First-principles data

With MACE-MPA-0 (machine-learned potential), we obtain for rhombohedral AlInSb2 [R3m] (ε_biax = +0.75% in the (0001) plane) a V/N of 33 Å³/atom.
With LDA, we obtain for monoclinic NbTiN2 [C2/m] (uniaxial [100] strain of -1.6%) a lattice constant a of 15.40 angstrom, a b of 3.021 angstrom, a unit cell dimension c of 5.280 angstrom, a crystallographic density D_x of 7.251 g/cm³, a mean nearest-neighbour distance of 2.103 angstrom and a shortest Ti nearest-neighbour distance of 2.061 angstrom.
With PET-OMat-S+D3(BJ) (machine-learned potential), we obtain for In5GaP6 [P-4m2] (remark: without LO-TO splitting) a top zone-centre optical mode of 344 cm⁻¹.
With PW91, we obtain for monoclinic Al2CuPt [P2/m] (ε_biax = -1.5% in the (001) plane) an average DOS within approximately ±0.2 eV of the Fermi level of 0.331 states/eV per atom and an average Fermi velocity of 7.221 10⁵ m/s.
Calculations on rhombohedral Bi2AlIn [R-3m] (uniaxial [0001] strain of -3%) with PBE yield an average DOS within approximately ±0.2 eV of the Fermi level of 0.625 states/eV per atom and an average Fermi velocity of 8.203 10⁵ m/s.
With PBE+D3(BJ), we obtain for monoclinic Pt3Se2Te4 [C2/m] (C2/m atomic arrangement with 39% mixed pairs) an E_form of -0.4 eV atom⁻¹.
Calculations on monoclinic NiRuGe2 [P2_1] (ε_biax = -2.4% in the (010) plane) with PBEsol yield a V/N of 13 Å³/atom.
With PW91, we obtain for a sheet of Sn4S5Se3 (uniaxial strain of +0.5% in the sheet plane, transverse to the shortest primitive vector) (remark: doubtful) a conduction band minimum below the vacuum level of 5.1 eV.
With PBE+D2, we obtain for a sheet of InS (+0.8% uniaxial strain in its plane, at right angles to a shortest lattice vector) an electron band mass of 0.24 m_e.
Calculations on trigonal ZnPbSSe [P3m1] with PBE+U yield a hole effective mass m_h* harmonically averaged over directions of 0.565 m_e.
With HSE06@PBE, we obtain for BaSnN2C2S2Cl2 [Pm] (remark: doubtful: the step to a band edge, which was taken from another method's bands, may not hold here) a computed band-gap energy of 3.4 eV.
With LDA, we obtain for trigonal MoWSe2Te2 [P3m1] (at p = 4.5 GPa) a computed band-gap energy of 0.4 eV.
With PBE, we obtain for cubic SrVO3 [Pm-3m] (spins ferromagnetic) a lattice constant a of 3.865 angstrom, a crystallographic density D_x of 5.366 g/cm³ and a mean nearest-neighbour distance of 2.093 angstrom. When SrVO3 (cubic perovskite, Pm-3m) is measured, a = 3.84 Å.
With WC, we obtain for orthorhombic ZrTa2HfSi4 [Pmm2] (ε_biax = +2% in the (001) plane) a computed band-gap energy of 0.0 eV.
Calculations on orthorhombic SnPb2S2Se [Imm2] (uniaxial [100] strain of +2%) with PBEsol yield an E(ε) − E(0) of 1.852 meV/atom and a uniaxial stress (tension positive) of 1.219 GPa.
Calculations on orthorhombic Zn2CdCaO4 [Amm2] with PET-OMat-S (machine-learned potential) yield a B_0 of 94 GPa.
With bond-order (force field), we obtain for ZnTe [P6422] (+2.25% biaxial strain in the (0001) plane, other dimensions held) (remark: doubtful: it relaxed to a cell whose proportions differ from the given one's by over 8%) an E(ε) − E(0) of 9.707 meV/atom and an average in-plane stress (tensile positive) of 2.647 GPa.
With r2SCAN, we obtain for tetragonal PdCoNiMn [P4mm] an average DOS within approximately ±0.2 eV of the Fermi level of 0.735 states/eV per atom, an average Fermi velocity of 3.136 10⁵ m/s, a spin polarization P close to the Fermi level of -61.89 % and a largest on-site spin moment of 3.790 Bohr magnetons.
With PBEsol, we obtain for rutile SnO2 [P42/mnm] a hole effective mass m_h* harmonically averaged over directions of 1.432 m_e.
With PBE+D3(BJ), we obtain for BiSe2 [C2/m] a lattice constant a of 16.71 angstrom, a b of 4.129 angstrom, a unit cell dimension c of 11.80 angstrom, a crystallographic density D_x of 7.607 g/cm³, a mean nearest-neighbour distance of 2.646 angstrom and an interaxial angle β in the conventional cell of 128.1 deg.
With EAM (force field), we obtain for B2 TiCu [Pm-3m] a B_0 of 115 GPa.
Calculations on orthorhombic AlGaO3 [Pmn2_1] with r2SCAN (remark: doubtful) yield a hole effective mass m_h* harmonically averaged over directions of 2.433 m_e.
Calculations on trigonal In2GaP2Bi [P3m1] (ε_biax = -1% in the (0001) plane) with r2SCAN yield an average DOS within approximately ±0.2 eV of the Fermi level of 0.022 states/eV per atom.
Calculations on cubic MoSrO3 with r2SCAN yield a V/N of 13 Å³/atom.
With r2SCAN+SOC, we obtain for cubic K2TeCl6 [Fm-3m] a computed minimum direct energy gap of 2.835 eV.
Calculations on monoclinic SnSi7 [Cm] with GFN1-xTB (tight binding) yield a V/N of 23 Å³/atom.
With PBE, we obtain for TiSi [Cmmm] (+1% biaxial strain in the (001) plane) a V/N of 15 Å³/atom.
Calculations on VSiC2 [P63mc] with r2SCAN yield a V/N of 11 Å³/atom.
With revPBE+D3(BJ), we obtain for tetragonal AuBr [P4_2/ncm] (-2.25% [100] uniaxial strain, lateral dimensions fixed) a hole effective mass m_h* harmonically averaged over directions of 0.726 m_e.
With r2SCAN, we obtain for Cd4P6ICl [C2] an electron band mass of 0.33 m_e.
Calculations on orthorhombic CrO3 [Ama2] (ε_biax = +1.6% in the (010) plane) with LDA yield a V/N of 13 Å³/atom. Experiment gives unstrained CrO3 (Ama2) a volume of 14.71 Å³/atom (diffraction).
Calculations on monoclinic Zn2CdO3 [Cm] (ε_biax = +2.4% in the (001) plane) with PBEsol yield an E(ε) − E(0) of 8.158 meV/atom and an average in-plane stress (tensile positive) of 4.245 GPa.